Computed values

Within DFT-PBEsol, BaCaCu (I4mm, no. 107) is found to have a bulk modulus of 22 GPa. MgCdZn₄S₆ (Pmm2, no. 25) was studied in DFT-PBEsol, where its electron effective mass equals 0.18 m₀. Within HSE06+D3(BJ), HfZrSe2Te2 (Pm) is found to have a theoretical bandgap of 0.00 eV. Mg₂Si₂P₃As (C2, no. 5) was studied in DFT (r2SCAN), where its bulk modulus equals 76 GPa. Zr₂Si₂TeSe (P4mm, no. 99) (+1% biaxial strain in the (110) plane) was studied in mBEEF (remark: doubtful: it relaxed to a cell whose proportions differ from the given one's by over 8%), where its density of states within about 0.2 eV of the Fermi energy equals 0.238 states/eV per atom, its energy relative to the unstrained structure equals 1.009 meV atom⁻¹ and its average of the two in-plane principal stresses (tension taken as positive) equals 0.860 GPa. W₂Nb₄C₅Si (P3m1, no. 156) was studied in DFT-PBEsol, where its density of states within about 0.4 eV of the Fermi energy equals 0.532 states/eV per atom, its Voigt–Reuss–Hill shear modulus equals 141.3 GPa, its VRH Young's modulus equals 364.2 GPa, its single-crystal elastic constant C11 equals 467.8 GPa, its single-crystal elastic constant C12 equals 201.6 GPa and its single-crystal elastic constant C13 equals 158.1 GPa. Within DFT (r2SCAN), Sr₂ThLi₂Se₅ (C2/m, no. 12) is found to have a theoretical density of 5.134 g cm⁻³, a mean nearest-neighbour distance of 2.772 Å, a cell parameter a of 14.03 Å, a length of lattice vector b of 4.226 Å, a c-axis length of 10.41 Å and a lattice angle β of the conventional cell of 121.3 degrees. Measurements on BiCrO3 (monoclinic distorted perovskite, C2/c) find an ordered moment of 2.55 μB (powder, for Cr, neutron diffraction). Within PBEsol+SOC, BiCrO₃ (R3̄c, no. 167) (remark: not the ground state) is found to have a largest on-site spin moment of 2.690 μ_B and a magnitude of the largest atomic orbital magnetic moment of 0.044 μ_B. Within DFT (r2SCAN), CuAl2-type Ta2Ni (I4/mcm) (+1.5% biaxial strain in the (001) plane) is found to have a minimum optical phonon frequency ω_min at the Γ point (imaginary modes negative) of 74.44 cm^-1. In experiments on SiO2 (P3221) at ambient pressure, the highest zone-centre phonon is 1157 cm⁻¹ (1.5 K, infrared reflectivity fit). Within DFT-PBEsol, quartz (SiO₂) (P3₂21, no. 154) (at 8 GPa) (remark: without LO-TO splitting) is found to have a top zone-centre optical mode of 1121 cm^-1. Within r²SCAN+D3(BJ), Sr₃AsBr₃ (Pm3̄m, no. 221) is found to have a volume per atom of 34.3 Å³ per atom. Sr₃Se₂Te (P3̄m1, no. 164) was studied in N12, where its minimum optical phonon frequency ω_min at the Γ point (imaginary modes negative) equals 71.80 cm^-1, its ⟨ε∞⟩ equals 5.652, its static refractive index n(0) averaged over directions equals 2.377 and its birefringence (ne − no) equals -0.012. In the lab, AgAlSe2 (I-42d) shows a band gap of 2.55 eV. Within B3PW91, AgAlSe₂ (P3m1, no. 156) is found to have a theoretical direct gap Eg,dir of 2.217 eV. Within rVV10, Li₂MoBr₆ (R3̄, no. 148) is found to have a net magnetic moment μ of 0.22 μB per atom. Within DFT-PBEsol, PtIr₂Cu₃ (P6̄m2, no. 187) (+2.25% biaxial strain in the (0001) plane) is found to have a volume per atom of 13.5 Å³ per atom. Within DFT-PBEsol, Hf₆N₂O (P3̄1m, no. 162) is found to have a density of states within about 0.4 eV of the Fermi energy of 0.653 states/eV per atom.